Computed values

Calculations on a neutral germanium-site vacancy (V_Ge) (site 1 of 2) in HfTiGe2O8 (Imm2, No. 44) (24-atom host supercell) with PBEsol yield a net spin moment of the cell of 3.942 μB and a largest spin moment on one atom of 0.549 μB.
Experimentally, LaCrO3 (Pnma) has an ordered moment of 2.49 μB (powder, for Cr, neutron diffraction). With TASK, we obtain for rhombohedral lanthanum chromite (remark: not the ground state) a largest spin moment on one atom of 2.969 μB.
Calculations on Br substituting for Te in Ca2TeCl2 (P-3m1) (1 in 6) with r²SCAN+D3(BJ) yield a substitution energy of 0.83 eV.
Calculations on the (11-20) facet of AcCuTeO6 (P312, No. 149) (d_slab = 7.8 Å) with PBEsol (remark: doubtful) yield a work function of 6.27 eV.
With PET-OMAD-S (machine-learned potential), we obtain for Li2In4Bi2SeS3 (C2, No. 5) a shear modulus (Hill average) of 11.62 GPa, a Young's modulus (Hill average) of 31.35 GPa, a highest zone-centre vibration of the computed cell of 374.9 cm⁻¹, an energy of mixing from LiIn2BiSe2 and LiIn2BiS2 in the I-4m2 structure of 0.318 meV/atom, a Poisson's ratio (Hill average) of 0.349 and a longitudinal speed of sound in a polycrystal of 3.051 km/s.
With r2SCAN, we obtain for a neutral platinum-site vacancy (v_Pt) (site 3 of 4) in V2Pt9Ag (P4/mmm, No. 123) (24-atom host supercell) a density of states within about 0.4 eV of the Fermi level of 0.864 states/eV per atom, a spin polarisation near the Fermi level of 27.91 % and a largest spin moment on one atom of 1.508 μB.
With PBEsol, we obtain for Pt3AgGa2 (P4/mmm) a bulk modulus of 191 GPa.
Calculations on a carbon substitutional on nitrogen (C_N) (site 1 of 2) in calcium silicon nitride (Pna21, No. 33) (site fraction 1/16) with r²SCAN+D3(BJ)-ATM yield a substitution energy of 4.18 eV.
Calculations on KNbO3 (Fd-3m) with HSE06 yield a calculated widest gap near the Fermi level of 4.570 eV and a calculated gap between filled and empty levels of 4.570 eV.
With HSE06, we obtain for the (11-20) facet of SrPtGa (P-6m2, No. 187) (d_slab = 10.8 Å) a work function of 3.29 eV.
Calculations on TiWCo4Ru2Al4 (Pmm2, No. 25) with PBEsol+DMFT yield a largest lasting moment of a d shell in the paramagnet of 0.590 μB, a largest instantaneous moment of a d shell of 1.567 μB and a mass enhancement of the quasiparticles of 1.524.
With rev-vdW-DF2, we obtain for an arsenic substitutional on carbon (As_C) in YAlCO (P63mc, No. 186) (site fraction 1/8) (remark: doubtful: it includes the strain energy of another functional's geometry) a substitution energy of 0.47 eV.